Computed values

Mg3La3Ir2Au (P-62m, No. 189) / HISS / computed band gap Eg 0.00 eV
Sn2Pt3S2Se8 (P3m1) / optB88-vdW / DOS within ~0.4 eV of EF 0.143 states/eV per atom
Mg4La5Al (P4/mmm) / HSE06 / DOS within ~0.2 eV of EF 0.830 states/eV per atom
Ca2Zn3 (Immm, No. 71) / BLYP / mean atomic volume 23.4 Å³/atom
HfS (I4_1md, No. 109), (110) face, 11.9 Å thick film / LDA / E_vac − EF 3.28 eV
InAl5As5Sb (Pm), neutral As-on-Al antisite (site 5 of 5), 24-atom cell / HSE06 / computed largest energy gap near the Fermi level 0.571 eV / computed energy gap between occupied and unoccupied states 0.571 eV
LaCo2SiP (I4mm), (100) surface, 5.9 Å film / r2SCAN / surface energy 1.64 J m-2
AgAu3Sn (C2/c), (110) surface, 9.1 Å film / PBEsol / E_vac − EF 4.70 eV
Cd2MnNbO6 (C2, No. 5) / HSE06 (remark: not the ground state) / GH 75.43 GPa / Hill-averaged Young's modulus 194.7 GPa / largest on-site spin moment 3.476 μ_B / Poisson's ratio from the Hill-averaged bulk and shear moduli 0.290 / longitudinal sound velocity vl (polycrystalline) 6.185 km s⁻¹ / polycrystalline transverse sound velocity 3.361 km s⁻¹
YS2 (C2/m), (010) surface, 4.3 Å film / HSE06 / surface energy 0.59 J m-2
Zn2PN3 (Cmc21), Pt substituting for Zn, 1 in 12 / HSE06 / computed largest energy gap near the Fermi level 1.881 eV / computed energy gap between occupied and unoccupied states 1.881 eV; vs experiment: undoped Zn2PN3 (Cmc21): band gap 3.7 eV (powder, diffuse reflectance)
Si4C (Imm2, No. 44), neutral interstitial copper, 30-atom supercell, C-rich conditions / r²SCAN+rVV10 / defect formation enthalpy ΔHf 1.79 eV